HfTi2 in C2/m, +1.2% uniaxial strain along [001]; GGA-PBE; lattice constant a: 10.90 Å; lattice constant b: 3.050 Å; lattice constant c: 7.154 Å; density: 7.892 g/cm³; mean distance to the nearest neighbour: 2.922 Å; shortest distance from Hf to its first shell of neighbours: 2.948 Å
O3SnZn in C2/m, pressure: 3 GPa; GGA-PBE; lattice constant a: 12.93 Å; lattice constant b: 3.259 Å; lattice constant c: 6.102 Å; density: 6.176 g/cm³; mean distance to the nearest neighbour: 1.974 Å; shortest distance from Sn to its first shell of neighbours: 1.994 Å
O6RuSr2Ti in P4/mbm, (001) in-plane biaxial strain of -1%; GGA-PBE; lattice constant a: 5.495 Å; lattice constant c: 8.037 Å; density: 5.750 g/cm³; mean distance to the nearest neighbour: 2.093 Å; shortest distance from Ru to its first shell of neighbours: 1.977 Å; longest distance from Ru to its first shell of neighbours: 2.038 Å
BaIn2Ni4Si4 in I-42m; GGA-PBE; lattice constant a: 6.778 Å; lattice constant c: 8.129 Å
BiLaO3 in R3c; GGA-PBEsol; lattice constant a: 6.235 Å; lattice constant c: 14.83 Å; density: 7.902 g/cm³; mean distance to the nearest neighbour: 2.287 Å; shortest distance from La to its first shell of neighbours: 2.369 Å; longest distance from La to its first shell of neighbours: 2.485 Å
CuGaS2 in P3m1; GGA-PBE; lattice constant a: 3.817 Å; lattice constant c: 6.255 Å; density: 4.154 g/cm³; mean distance to the nearest neighbour: 2.287 Å; shortest distance from Cu to its first shell of neighbours: 2.288 Å; longest distance from Cu to its first shell of neighbours: 2.361 Å; vs experiment: CuGaS2 (gallite, I-42d): density = 4.36 g/cm³
ScCdInO4 in R3m; GGA-PBEsol; lattice constant a: 3.455 Å; lattice constant c: 27.85 Å; density: 5.816 g/cm³; mean distance to the nearest neighbour: 2.109 Å; shortest distance from In to its first shell of neighbours: 2.227 Å; longest distance from In to its first shell of neighbours: 2.246 Å
O6Si2Sn in C2; GGA-PBE; lattice constant a: 9.363 Å; lattice constant b: 4.964 Å; lattice constant c: 5.766 Å; density: 3.358 g/cm³; mean distance to the nearest neighbour: 1.669 Å; β of the conventional cell: 90.74 °
MgAg2SiTe4 in I-4; GGA-PBEsol; lattice constant a: 6.282 Å; lattice constant c: 12.31 Å; density: 5.321 g/cm³; mean distance to the nearest neighbour: 2.623 Å
Fe2Co3Ni3 in P4mm; GGA-PBE; lattice constant a: 3.549 Å; lattice constant c: 7.077 Å; density: 8.656 g/cm³; mean distance to the nearest neighbour: 2.496 Å
orthorhombic GeNi in Pnma, pressure: 6 GPa; GGA-PBE; lattice constant a: 5.343 Å; lattice constant b: 3.437 Å; lattice constant c: 5.744 Å; density: 8.269 g/cm³; mean distance to the nearest neighbour: 2.333 Å; shortest distance from Ni to its first shell of neighbours: 2.333 Å; vs experiment: GeNi (Pnma): a = 5.4, b = 3.45, c = 5.85 Å (powder, X-ray diffraction, on the paper's own axes)
FeGaMnO4 in Imma; PBE+U; lattice constant a: 6.066 Å; lattice constant b: 6.093 Å; lattice constant c: 8.628 Å
CaBe2CS in P3m1, +1.2% biaxial strain in the (0001) plane; GGA-PBE; lattice constant a: 3.473 Å; lattice constant c: 6.320 Å; density: 2.570 g/cm³; mean distance to the nearest neighbour: 2.042 Å; shortest distance from Ca to its first shell of neighbours: 2.496 Å; longest distance from Ca to its first shell of neighbours: 2.946 Å
Si6CSn5 in Cm, +2.4% uniaxial strain along [100]; GGA-PBE; lattice constant a: 17.44 Å; lattice constant b: 3.189 Å; lattice constant c: 9.755 Å; density: 4.776 g/cm³; mean distance to the nearest neighbour: 2.359 Å; shortest distance from Sn to its first shell of neighbours: 2.345 Å
MoO6W in P4/n; GGA-PBE; lattice constant a: 5.280 Å; lattice constant c: 8.155 Å; density: 5.490 g/cm³; mean distance to the nearest neighbour: 1.821 Å; shortest distance from W to its first shell of neighbours: 1.749 Å; longest distance from W to its first shell of neighbours: 1.915 Å
Si2GeO6 in C222, -1% uniaxial strain along [100]; GGA-PBEsol; lattice constant a: 5.091 Å; lattice constant b: 9.061 Å; lattice constant c: 5.701 Å; density: 2.838 g/cm³; mean distance to the nearest neighbour: 1.629 Å; shortest distance from Si to its first shell of neighbours: 1.612 Å
AlN in P-6m2, P-6m2 starting geometry; rVV10; lattice constant a: 3.151 Å; lattice constant c: 5.972 Å; density: 2.651 g/cm³; mean distance to the nearest neighbour: 1.819 Å; shortest distance from Al to another atom: 1.819 Å; vs experiment: AlN (point group 6mm, P63mc): density = 3.26 g/cm³
Ga4Al3P7 in R3m, +2% biaxial strain in the (0001) plane; GGA-PBE; lattice constant a: 3.971 Å; lattice constant c: 66.14 Å; density: 3.181 g/cm³; mean distance to the nearest neighbour: 2.387 Å; shortest distance from Ga to its first shell of neighbours: 2.385 Å; longest distance from Ga to its first shell of neighbours: 2.420 Å
Ge2Se3Sn in I4/mmm; GGA-PBEsol; lattice constant a: 4.036 Å; lattice constant c: 17.11 Å; density: 5.968 g/cm³; mean distance to the nearest neighbour: 2.747 Å
CuNb in R-3m; r²SCAN; lattice constant a: 2.737 Å; lattice constant c: 14.05 Å; density: 8.548 g/cm³; mean distance to the nearest neighbour: 2.737 Å
N2SiZn in P-6m2; GGA-PBEsol; lattice constant a: 3.319 Å; lattice constant c: 4.212 Å; density: 5.021 g/cm³; mean distance to the nearest neighbour: 1.916 Å
S3Se5Sn3Ti in P3m1; PBE+D3(BJ); lattice constant a: 3.706 Å; lattice constant c: 23.58 Å; density: 5.298 g/cm³; mean distance to the nearest neighbour: 2.617 Å; shortest distance from Sn to its first shell of neighbours: 2.598 Å; longest distance from Sn to its first shell of neighbours: 2.693 Å
O5Ta2 in Cmmm, (100) in-plane biaxial strain of -2%; GGA-PBE; lattice constant a: 3.925 Å; lattice constant b: 12.88 Å; lattice constant c: 3.813 Å; density: 7.611 g/cm³; mean distance to the nearest neighbour: 1.935 Å; shortest distance from O to its first shell of neighbours: 1.901 Å; vs experiment: unstrained O5Ta2 (phase not stated): density = 8.2 g/cm³ (given as specific gravity)
BiPbSbSn in R3m, pressure: 1 GPa; GGA-PBE; lattice constant a: 4.821 Å; lattice constant c: 20.13 Å; density: 8.074 g/cm³; mean distance to the nearest neighbour: 3.199 Å; shortest distance from Bi to its first shell of neighbours: 3.225 Å; longest distance from Bi to its first shell of neighbours: 3.314 Å
Ge3N8Si3 in R3, (0001) in-plane biaxial strain of +1%; GGA-PBE; lattice constant a: 9.540 Å; lattice constant c: 5.774 Å; density: 4.534 g/cm³; mean distance to the nearest neighbour: 1.784 Å; shortest distance from N to its first shell of neighbours: 1.748 Å; longest distance from N to its first shell of neighbours: 1.883 Å
MoN2Ti in P-6, (0001) in-plane biaxial strain of +3%; GGA-PBEsol; lattice constant a: 5.211 Å; lattice constant c: 5.469 Å; density: 6.655 g/cm³; mean distance to the nearest neighbour: 2.041 Å; shortest distance from N to its first shell of neighbours: 2.000 Å; longest distance from N to its first shell of neighbours: 2.126 Å
BaNiTl4 in Pmma; GGA-PBE; lattice constant a: 8.778 Å; lattice constant b: 4.578 Å; lattice constant c: 8.423 Å
MgO2Zn in P-4m2, (001) in-plane biaxial strain of +1%; GGA-PBE; lattice constant a: 3.317 Å; lattice constant c: 4.480 Å; density: 4.100 g/cm³; mean distance to the nearest neighbour: 1.995 Å; shortest distance from O to its first shell of neighbours: 1.989 Å; longest distance from O to its first shell of neighbours: 2.014 Å
alpha-GeSe in Pnma; rev-vdW-DF2; lattice constant a: 11.07 Å; lattice constant b: 3.898 Å; lattice constant c: 4.374 Å; density: 5.334 g/cm³; mean distance to the nearest neighbour: 2.585 Å; vs experiment: a = 10.818, b = 3.833, c = 4.388 Å (powder XRD, on the paper's own axes), density = 5.6 g/cm³ (orthorhombic, 298 K)
pyrochlore Cd2O7Ta2; GGA-PBEsol; lattice constant a: 10.39 Å; density: 8.266 g/cm³; mean distance to the nearest neighbour: 2.046 Å; vs experiment: a = 10.38 Å (diffraction)
NbCr2Ru3B3 in Pmma; GGA-PBE; lattice constant a: 10.67 Å; lattice constant b: 2.961 Å; lattice constant c: 6.306 Å
C5Hf4Ti in Immm, (100) in-plane biaxial strain of +1.6%; r²SCAN; lattice constant a: 3.218 Å; lattice constant b: 4.658 Å; lattice constant c: 16.45 Å; density: 11.07 g/cm³; mean distance to the nearest neighbour: 2.289 Å; shortest distance from Hf to its first shell of neighbours: 2.281 Å